At the PET-OMat-S+D3(BJ) (machine-learned potential) level, C5H9NO3S (#1) (1.5 GPa) shows a volume of 8.4 Å³/atom. In the lab, C5H9NO3S (P1) at ambient pressure shows a volume of 9.70 Å³/atom (298 K, diffraction). At the vdW-DF-C09 level, Na2SiMoN4 (#82) (biaxially strained by +3% in the (001) plane) shows a mean electron effective mass of 1.22 m_e.